RbTlO2 (No. 166) was studied in r²SCAN, where its bulk modulus equals 83 GPa.
Within r²SCAN, Nb2NiSi2 (Immm) is found to have a volume of 14.1 Å³ per atom.
CuIn5Se8 (No. 111) was studied in HSE, where its calculated least direct gap equals 1.11 eV. When CuIn5Se8 (P-42m) is measured, the band gap is 1.32 eV (film).
Within the Boltzmann equation for a metal (on r2SCAN's electron-phonon coupling, with PBEsol's spin-orbit correction), Cu3SbSe4 (I-42m) is found to have a mean free path of electrons at 300 K in r2SCAN, with any correction for spin-orbit coupling of 7.4 nm, a phonon-limited resistivity at 300 K in r2SCAN, with any correction for spin-orbit coupling of 84.01 μΩ cm, a resistivity at 300 K of a square wire 8 nm wide in r2SCAN, with any correction for spin-orbit coupling of 128.1 μΩ cm, a Drude lifetime of the electrons at 300 K in r2SCAN, with any correction for spin-orbit coupling of 20.3 fs, a ratio of the highest to the lowest resistivity by direction in r2SCAN, with any correction for spin-orbit coupling of 1.49 and a phonon-limited resistivity at 300 K along the best direction in r2SCAN, with any correction for spin-orbit coupling of 74.77 μΩ cm.